Q: What does DFT-r2SCAN give for orthorhombic Ti$_2$CSn (#40)?
A: The density of states within about 0.2 eV of the Fermi level is 0.773 states/eV per atom.

Q: What does DFT-PBEsol give for tetragonal scandium osmium germanide ScOs$_2$Ge$_2$ (#139)?
A: The density of states within about 0.2 eV of the Fermi level is 0.676 states/eV per atom, the shear modulus (Hill average) is 48.55 GPa, the Young's modulus (Hill average) is 133.2 GPa, the elastic constant C11 is 226.3 GPa, the elastic constant C12 is 119.6 GPa and the elastic constant C13 is 156.3 GPa.

Q: What does DFT-HSE06 give for orthorhombic Cu-Ir-Ni-Al compound CuIrNiAl (#47)?
A: The density of states within about 0.2 eV of the Fermi level is 0.301 states/eV per atom, the mean Fermi velocity is 5.550 10⁵ m/s, the shear modulus (Hill average) is 90.33 GPa, the Young's modulus (Hill average) is 236.8 GPa, the Poisson's ratio (Hill average) is 0.311 and the longitudinal speed of sound in a polycrystal is 5.359 km/s.

Task: estimate the DFT-PBEsol result for rhombohedral barium silver antimonide BaAg$_4$Sb$_2$ (#166).
Answer: density of states within about 0.2 eV of the Fermi level 0.184 states/eV per atom

Q: What does OFR2 give for 1T-NbS2 (P-3m1) (+2.4% uniaxial strain along [1-100])?
A: The density of states within about 0.2 eV of the Fermi level is 0.646 states/eV per atom and the mean Fermi velocity is 4.236 10⁵ m/s.

Task: estimate the DFT (LDA) result for hexagonal iron magnesium germanide FeMg$_6$Ge$_2$ (#189).
Answer: density of states within about 0.2 eV of the Fermi level 0.448 states/eV per atom, spin polarisation near the Fermi level -13.57 % and largest spin moment on one atom 1.714 μB

Q: What does optB86b-vdW give for tetragonal Ti-Rh compound Ti$_2$Rh (#139)?
A: The density of states within about 0.2 eV of the Fermi level is 0.498 states/eV per atom and the mean Fermi velocity is 3.954 10⁵ m/s.

Task: estimate the DFT-HSE06 result for tetragonal Mg-Y compound MgY$_2$ (#139) (+2.25% biaxial (100) strain at constant perpendicular cell length).
Answer: density of states within about 0.2 eV of the Fermi level 0.852 states/eV per atom, mean Fermi velocity 2.989 10⁵ m/s, energy relative to the unstrained cell 8.904 meV/atom and mean in-plane stress, positive in tension 2.021 GPa

Q: What does DFT-r2SCAN give for Nb8Ti (I4/mmm) (-3.6% biaxial strain in the (100) plane, other dimensions held)?
A: The density of states within about 0.2 eV of the Fermi level is 1.381 states/eV per atom, the energy relative to the unstrained cell is 57.82 meV/atom and the mean in-plane stress, positive in tension is -15.67 GPa.

Q: What does DFT (LDA) give for triclinic PdO$_2$F$_5$ (#1) (+1.2% [001] uniaxial strain)?
A: The density of states within about 0.2 eV of the Fermi level is 0.668 states/eV per atom.

Q: What does r2SCAN+SOC give for Nb4Ta3Mo2 (P-3m1) (remark: doubtful)?
A: The density of states within about 0.2 eV of the Fermi level is 1.012 states/eV per atom.

Q: What does DFT-r2SCAN give for Ca2ScAuS6 (Fm-3m)?
A: The density of states within about 0.2 eV of the Fermi level is 0.522 states/eV per atom.

Q: What does DFT-HSE06 give for orthorhombic Ti-Rh-Cu-Ni compound TiRhCu$_2$Ni$_2$ (#44)?
A: The density of states within about 0.2 eV of the Fermi level is 0.493 states/eV per atom, the shear modulus (Hill average) is 74.66 GPa, the Young's modulus (Hill average) is 198.0 GPa, the Poisson's ratio (Hill average) is 0.326, the longitudinal speed of sound in a polycrystal is 5.680 km/s and the transverse speed of sound in a polycrystal is 2.885 km/s.

Q: What does vdW-DF2 give for orthorhombic potassium neptunium telluride KNp$_2$Te$_6$ (#71) ((001) plane strained biaxially by +2%)?
A: The density of states within about 0.2 eV of the Fermi level is 1.118 states/eV per atom and the spin polarisation near the Fermi level is 84.81 %.

Q: What does DFT (LDA) give for WMoRuCu (Pmm2) (at 7.5 GPa)?
A: The density of states within about 0.2 eV of the Fermi level is 0.731 states/eV per atom and the mean Fermi velocity is 4.040 10⁵ m/s.

Task: estimate the vdW-DF3-opt2 result for MgPtNiIn (F-43m) (+1% uniaxial strain along [111]).
Answer: density of states within about 0.2 eV of the Fermi level 0.509 states/eV per atom, mean Fermi velocity 6.759 10⁵ m/s, energy relative to the unstrained cell 0.762 meV/atom and uniaxial stress, positive in tension 1.661 GPa

Task: estimate the DFT (LDA) result for orthorhombic Ti$_2$I$_5$Br (#38) ((001) plane strained biaxially by +2%).
Answer: density of states within about 0.2 eV of the Fermi level 1.070 states/eV per atom, energy relative to the unstrained cell 5.184 meV/atom and mean in-plane stress, positive in tension 1.078 GPa

Q: What does r2SCAN+SOC give for trigonal Ti$_3$SbO$_2$ (#164)?
A: The density of states within about 0.2 eV of the Fermi level is 0.802 states/eV per atom.

Task: estimate the r2SCAN+SOC result for orthorhombic Nb-Cu-Al compound NbCu$_3$Al (#63) (-0.75% [001] uniaxial strain).
Answer: density of states within about 0.2 eV of the Fermi level 0.442 states/eV per atom

Q: What does DFT-PBEsol give for orthorhombic Ru-Ir-Co-Ni compound Ru$_2$IrCo$_3$Ni$_2$ (#47) ((001) plane strained biaxially by -0.75%)?
A: The density of states within about 0.2 eV of the Fermi level is 1.236 states/eV per atom, the spin polarisation near the Fermi level is -11.12 %, the largest spin moment on one atom is 1.513 μB, the energy relative to the unstrained cell is 1.779 meV/atom and the mean in-plane stress, positive in tension is -3.074 GPa.

Task: estimate the DFT-HSE06 result for monoclinic manganese tantalum selenide MnTaSe$_3$ (#11) (pressurized to 4 GPa).
Answer: density of states within about 0.2 eV of the Fermi level 0.439 states/eV per atom and largest spin moment on one atom 4.043 μB

Q: What does TM give for rhombohedral Na-Hg-Ca-Bi compound Na$_2$Hg$_2$CaBi$_2$ (#166) (+2% biaxial (0001) strain at constant perpendicular cell length)?
A: The density of states within about 0.2 eV of the Fermi level is 0.352 states/eV per atom.

Q: What does rSCAN give for tetragonal sodium zinc antimonide NaZnSb (#129) ((001) plane strained biaxially by -1.5%)?
A: The density of states within about 0.2 eV of the Fermi level is 0.077 states/eV per atom.

Q: What does DFT (LDA) give for monoclinic Ni-Zr-Ti compound Ni$_2$ZrTi (#12) (pressurized to 5 GPa)?
A: The density of states within about 0.2 eV of the Fermi level is 0.650 states/eV per atom.

Q: What does DFT-r2SCAN give for monoclinic Mo-W compound MoW$_6$ (#12) (pressurized to 6 GPa)?
A: The density of states within about 0.2 eV of the Fermi level is 0.418 states/eV per atom.

Task: estimate the DFT-PBEsol result for rhombohedral lithium lead phosphide Li$_4$PbP$_2$ (#166).
Answer: density of states within about 0.2 eV of the Fermi level 0.312 states/eV per atom

Task: estimate the DFT-HSE06 result for La4PdAg3 (Pmm2) (+1.5% biaxial strain in the (001) plane, other dimensions held).
Answer: density of states within about 0.2 eV of the Fermi level 0.757 states/eV per atom, energy relative to the unstrained cell 4.089 meV/atom and mean in-plane stress, positive in tension 1.464 GPa

Experiment gives unstrained CrPt3 (Pm-3m) an ordered moment of 2.88 μB (for Cr, polarized neutron diffraction).
Q: What does BEEF-vdW give for L12 CrPt$_3$ (#221) ((110) plane strained biaxially by +3%)?
A: The density of states within about 0.2 eV of the Fermi level is 1.275 states/eV per atom, the mean Fermi velocity is 3.035 10⁵ m/s, the spin polarisation near the Fermi level is 55.17 % and the largest spin moment on one atom is 2.858 μB.

Task: estimate the DFT-r2SCAN result for trigonal hafnium tantalum aluminum carbide Hf$_5$TaAlC$_3$ (#156).
Answer: density of states within about 0.2 eV of the Fermi level 0.502 states/eV per atom

Q: What does HISS give for Mo4N3 (C2/m)?
A: The density of states within about 0.2 eV of the Fermi level is 0.152 states/eV per atom.

Q: What does DFT-HSE06 give for trigonal Hf-Ti-Cu compound Hf$_2$Ti$_2$Cu$_3$ (#156)?
A: The density of states within about 0.2 eV of the Fermi level is 0.957 states/eV per atom.

Task: estimate the rev-vdW-DF2 result for GeSi2C3 (P3m1).
Answer: density of states within about 0.2 eV of the Fermi level 0.250 states/eV per atom